formula; space group; case; method; remark; V/N [A^3/atom]; observed
Au2CuIn; Fm-3m; -; DFT-PBEsol; -; 16.6; -
Xe; #225; -; r2SCAN+D3(BJ)-ATM+SOC; -; 61.6; -
TeF₆; #229; at a pressure of 6 GPa; HSE06+D3; -; 14.5; -
BaGaSiF; #129; -; SCAN+rVV10; -; 21.3; -
Al₂W₂O₇; #12; -; MACE-MPA-0 (machine-learned potential); doubtful: it relaxed to a cell whose proportions differ from the given one's by over 8%; 12.0; -
Ti₂InN; #194; +0.8% isotropic strain within the (101̄0) plane; DFT-r2SCAN; -; 14.5; -
Zn₅Se₄Te; #160; -; DFT-PBEsol; -; 23.5; -
Ag₂HgSiO₄; #82; -; DFT-PBEsol; -; 13.3; -
Nb₃Ta₅; #123; -; DFT-PBEsol; -; 17.6; -
WCr₂PtP; #123; -; MACE-MPA-0 (machine-learned potential); -; 15.5; -
Ca₂MgAuN; #123; -; DFT (LDA); -; 18.8; -
La₄IrSeS₂; #10; -; DFT-r2SCAN; -; 27.0; -
B2 NiMn; -; -; PET-OMat-S (machine-learned potential); -; 12.4; volume = 13.23 Å³/atom (diffraction)
Zr₂Pt₃S₅Se₅; #156; -; rev-vdW-DF2; -; 21.5; -
Zr₄Pd₄In₂BiSb; #82; -; DFT-r2SCAN; -; 21.8; -
Pt₆Cu₈SnPb; #2; -; DFT-r2SCAN; -; 14.3; -